- Ge1 Hf1 O8 Sn2 (Pm), neutral oxygen monovacancy (V_O) (site 2 of 8), 24-atom cell: HSE06@PBE calculated highest occupied to lowest unoccupied eigenvalue gap 1.575 eV
- C3 Nb1 Ta1 V1 (P3m1), neutral carbon interstitial (Cᵢ), 24-atom cell, from the pure elements: DFT (LDA) defect formation enthalpy ΔHf 4.6 eV
- orthorhombic BaCl₂ (Pnma), (001) surface plane, 18.7 Å film: DFT-r2SCAN conduction band minimum below the vacuum level 1.2 eV
- fluorite-type SrCl₂, (110) surface plane, 17.1 Å film: DFT-r2SCAN calculated band gap Eg 5.3 eV [experimental value: bulk SrCl2 (Fm-3m): band gap 7.5 eV (Cl K and L2)]
- fergusonite YNbO₄ (C2/c): DFT-r2SCAN calculated band gap Eg 4.1 eV [experimental value: optical gap 4.1 eV (absorbance spectrum)]
- Bi1 Na1 S2 (R3̄m), (112̄0) surface plane, 8.1 Å film: DFT-PBE surface energy γ 0.3 J/m2
- tetragonal SrMoO₄: PBE0@PBE calculated min. direct gap 6.266 eV
- Cl1 F3 Sr2 (R3m), (112̄0) surface plane, 4.2 Å film: PBE+D3(BJ) E_vac − E_VBM 6.7 eV
- B6 Mg2 Mn1 (C2/m), neutral interstitial hydrogen (Hᵢ), 27-atom cell: DFT-PBEsol (remark: doubtful) cell spin magnetic moment 6.322 μB
- Ge1 Sb4 Sn1 Te8 (P2/m), 2D sheet, 2 layers: HSE06@PBE calculated min. direct gap 0.594 eV
- HfTiSi4 (F222), (110) surface, 4.3 Å film: DFT-r2SCAN E_vac − EF 3.6 eV
- Hf1 Se6 Ta1 Zr1 (Cm), 2D sheet, 2 layers: optB86b-vdW DOS near EF (about ±0.2 eV) 0.327 states/eV per atom